Crystal & Symmetry & Case & lab value & Functional & Remark & Result \\
\hline
cubic SnV$_{6}$Ge & Pm$\bar{3}$ & neutral Ge vacancy, 32-atom cell, from the pure elements & - & BEEF-vdW & - & defect formation enthalpy ΔH$_{f}$ 4.87 eV \\
6R-TaSe$_{2}$ & R3m & substitutional Sn on the Se site (site 4 of 4), 25% Sn & - & optB86b-vdW & - & density of states within about 0.4 eV of the Fermi energy 0.479 states/eV per atom \\
hexagonal Ir$_{3}$Zr$_{5}$ & P6$_{3}$/mcm & substitutional Ti on the Zr site (8-fold site), 1 in 20 & - & r2SCAN & - & density of states within about 0.4 eV of the Fermi energy 0.829 states/eV per atom \\
cubic ScBa$_{2}$SbO$_{6}$ & Fm$\bar{3}$m & - & a = 8.2 Å (powder X-ray diffraction) & r2SCAN & - & unit-cell edge length a 8.221 Å \\
trigonal Zn$_{2}$LaBaSi$_{2}$(11$\bar{2}$0) & P$\bar{3}$m1 & 4.2 Å film & - & r2SCAN & - & vacuum work function 2.60 eV \\
AgZn4 & I4/m & - & - & PBEsol & - & lowest zone-center optical phonon frequency (negative if imaginary) 104.1 cm⁻¹ \\
cubic AuYCaGe & F$\bar{4}$3m & - & - & HSE06 & - & computed band gap E$_{g}$ 0.00 eV \\
Sn$_{2}$Te$_{2}$Se & - & substitutional Br on the Se site in a sheet, 1 in 7 & - & HSE06 & - & computed E$_{gap}$ (HOMO-LUMO) 0.000 eV \\
double half-Heusler InNi$_{2}$Ti$_{2}$Sb & - & - & - & HSE06 & - & mean atomic volume 17.0 Å³ per atom \\
Cs2FeF4 & I4/mmm & - & - & r2SCAN & - & mean atomic volume 19.4 Å³ per atom \\
La$_{2}$C$_{2}$O & - & slab model of the (010) surface, about 9 Å thick (on the ordered crystal's own axes), with N for the outermost C & - & BLYP & - & computed band gap E$_{g}$ 0.00 eV \\
trigonal ZrMgSb$_{2}$ & P$\bar{3}$m1 & - & - & LDA & - & density of states within about 0.4 eV of the Fermi energy 0.357 states/eV per atom \\
hexagonal Sn$_{2}$RhLa$_{6}$(10$\bar{1}$0) & P$\bar{6}$2m & 22.0 Å film & - & r2SCAN & - & mean nearest-neighbour distance 3.147 Å; z$_{max}$ − z$_{min}$ of the slab's atomic positions 21.02 Å; shortest interatomic contact 2.855 Å \\
rhombohedral SnVO$_{2}$(11$\bar{2}$0) & R$\bar{3}$m & 6.1 Å film & - & HSE06 & doubtful: it includes the strain energy of another functional's geometry & surface energy σ 0.96 J/m2 \\
orthorhombic Zn$_{3}$Ag$_{4}$ & Cmmm & neutral Ag vacancy (15-fold site), 28-atom cell & - & PBEsol & - & density of states within about 0.4 eV of the Fermi energy 0.319 states/eV per atom \\
tetragonal Al$_{4}$GaRhSc & P4/mmm & neutral native Ga interstitial, 28-atom cell, from the pure elements & - & PBEsol & doubtful: a label or description may not fit the structure that was computed & defect formation enthalpy ΔH$_{f}$ 1.65 eV \\
Sr2H2BrI & P4mm & neutral Br interstitial, 24-atom cell & - & LDA & - & net spin magnetic moment per cell 1 μB; largest on-site spin moment 0.041 μB \\
orthorhombic Co$_{5}$RuTa$_{2}$ & Cmmm & substitutional Nb on the Ta site, 1 in 8 & - & HSE06 & - & substitution energy E$_{sub}$ 0.33 eV \\
Nb4WSi3 & I4/mcm & (101) surface, 6.7 Å film & - & HSE06 & - & computed band gap E$_{g}$ 0.00 eV \\
SrMg2WN4 & Pmn21 & neutral N vacancy (3-fold site), 32-atom cell, from the pure elements & - & r2SCAN+D3(BJ) & doubtful: a label or description may not fit the structure that was computed & defect formation enthalpy ΔH$_{f}$ 4.08 eV \\
orthorhombic Ga$_{2}$GeO$_{5}$ & Pnnm & substitutional Be on the Ge site, 1 in 4 & - & HSE06 & - & computed largest energy gap near the Fermi level 1.839 eV; computed E$_{gap}$ (HOMO-LUMO) 1.800 eV; net spin magnetic moment per cell 2 μB; largest on-site spin moment 1.021 μB \\
SrS3 & - & (100) film, about 13 Å thick, with Te for the outermost S & - & PBEsol & - & mean nearest-neighbour distance 2.378 Å; out-of-plane distance between the outermost atoms 13.32 Å; distance from a substituted site to the nearest host atom in the film 2.478 Å \\
monoclinic Mg$_{2}$HgSeSTe & Cm & - & - & AK13 & - & computed band gap E$_{g}$ 1.68 eV \\
Ga5P4As & I-4m2 & (100) surface, 5.8 Å film & - & PBEsol & - & surface energy σ 0.89 J/m2 \\
rhombohedral Hg$_{2}$Cd$_{2}$MgTe$_{5}$(11$\bar{2}$0) & R3m & 6.9 Å film & - & r2SCAN & - & ionization potential 5.38 eV \\
SrCdSbBr & R-3m & - & - & HSE06+D3(BJ) & - & computed largest energy gap near the Fermi level 1.007 eV; computed E$_{gap}$ (HOMO-LUMO) 1.007 eV \\
rhombohedral GeSi$_{7}$ & R$\bar{3}$m & - & - & optB88-vdW & - & density of states within about 0.4 eV of the Fermi energy 0.462 states/eV per atom \\
monoclinic CrCuGeS$_{4}$ & C2/m & neutral Ge vacancy, 28-atom cell & - & SCAN+rVV10 & doubtful: the moment doesn't fit the electron count, so bands are partly filled on this k-mesh & computed E$_{gap}$ (HOMO-LUMO) 0.000 eV \\
trigonal Al$_{3}$NiCoIrZr$_{3}$ & P3 & neutral Ir-on-Al antisite, 27-atom cell & - & r2SCAN+SOC & - & density of states within about 0.4 eV of the Fermi energy 0.604 states/eV per atom \\
trigonal Al$_{4}$P$_{2}$AsSb & P3m1 & neutral Al vacancy (next to 1 As and 3 Sb), 72-atom cell & - & PBEsol & doubtful & net spin magnetic moment per cell 0.486 μB; largest on-site spin moment 0.033 μB \\
NbRh & Pmma & Hf substituting for Nb (site 2 of 2), 1 in 12 & - & HSE06 & doubtful: the cells may differ in a second way, such as a distortion that only some of them made, so their differences needn't come from the stated change & substitution energy E$_{sub}$ -1.24 eV \\
rutile-type RuO$_{2}$ & - & substitutional P on the Ru site, 1 in 8 & - & PBEsol & - & density of states within about 0.4 eV of the Fermi energy 0.635 states/eV per atom \\